[PBE] NbAl5 (P6322) (remark: doubtful): density of states within about 0.4 eV of the Fermi level = 0.505 states/eV per atom
[PBE] elemental tantalum (Ta), slab cut parallel to the (110) plane, about 14 Å thick, with iron in place of the outermost tantalum: magnetic moment = 0.7 μB per atom
[PBE] orthorhombic BiSbSe3 (Pnma), (1 0 0) surface plane, t_film = 5.8 Å: mean distance to the nearest neighbour = 2.709 Å, distance between the film's outermost nuclei = 5.452 Å, shortest distance between two atoms = 2.582 Å
[PBEsol] tetragonal FeNi2 (I4/mmm): lattice constant a = 2.473 Å, lattice constant c = 10.44 Å
[r2SCAN] orthorhombic ordered Sc0.875Al0.125N (Cmmm), neutral missing Sc atom (site 2 of 3), supercell of 32 atoms (remark: doubtful: the moment doesn't fit the electron count, so bands are partly filled on this k-mesh): net spin moment of the cell = 1.187 μB, largest spin moment on one atom = 0.135 μB
[MACE-MPA-0 (machine-learned potential)] monoclinic Cs4Bi3Cl3 (Cm): volume = 50 Å³ per atom
[PBE] trigonal Ag2GaAlO4 (P-3m1): lattice constant a = 2.976 Å, lattice constant c = 12.45 Å, density = 6.548 g/cm³, mean distance to the nearest neighbour = 2.017 Å, shortest distance between two atoms = 1.961 Å
[PBEsol] tetragonal ordered Sn0.5Si0.5C (P-4m2): volume = 13 Å³ per atom
[r2SCAN] monoclinic Cd5HgS6 (Pm), substitutional Al impurity at the Cd site (site 1 of 5), 1/10 substitution: substitution energy = -0.3 eV
[r2SCAN] delafossite CuGaO2 (R-3m), (11-20) surface, 7.4 Å film: electron affinity = 3.8 eV
[AM05] trigonal Ni2In3 (P-3m1), (0001) surface plane, t_film = 15.7 Å: work function = 4.2 eV
[PBE+D3(BJ)] orthorhombic In2GaAs3 (Imm2): calculated gap between filled and empty levels = 0.064 eV
[HSE06] rhombohedral YLuSe2F2 (R-3m), (11-20) surface plane, t_film = 4.0 Å: ionization energy = 7.0 eV
[revPBE] hexagonal NbWS4 (P-6m2), neutral H in an interstitial position, supercell of 24 atoms: density of states within about 0.4 eV of the Fermi level = 0.269 states/eV per atom
[PBEsol] hexagonal TaInS2 (P-6m2), (11-20) surface plane, t_film = 8.2 Å: mean distance to the nearest neighbour = 2.511 Å, distance between the film's outermost nuclei = 6.901 Å, shortest distance between two atoms = 2.334 Å
[r2SCAN+D3(BJ)-ATM] trigonal GaAlInP3 (P3m1), (11-20) surface plane, t_film = 9.9 Å: calculated band gap = 1.4 eV
[PBE] Pt3NiSi4 (Cmc21): density of states within about 0.4 eV of the Fermi level = 0.259 states/eV per atom
[PBEsol] orthorhombic magnesium ditantalate (MgTa2O6) (Pmn2_1), (1 1 0) surface plane, t_film = 8.9 Å: ionization energy = 8.3 eV
[PBE0@PBE] monoclinic Bi2Sb2SeSTe4 (Cm), ultrathin sheet, number of layers: 3: calculated smallest direct gap = 0.782 eV
[PBEsol] ordered GaSe0.5S0.5, neutral missing Se atom in a sheet, supercell of 32 atoms: ionization energy = 5.6 eV
[PET-OMat-S (machine-learned potential)] trigonal CdPb2Hg3S3Se3 (P31m): formation energy = -0.3 eV per atom
[LDA] face-centered cubic aluminium, (1 1 0) surface plane, t_film = 8.5 Å (remark: doubtful): density of states within about 0.2 eV of the Fermi level = 0.538 states/eV per atom
[r2SCAN] tetragonal ordered Sn0.5Si0.5O2 (P-42_1m), (1 0 0) surface plane, t_film = 11.3 Å: surface energy = 1.1 J/m²
[HSE06@PBE] hexagonal indium(II) telluride (InTe) (P6_3/mmc): calculated smallest direct gap = 0.827 eV; vs experiment: InTe (P63/mmc): band gap 2.1 eV (film, 1 layer, scanning tunnelling spectroscopy)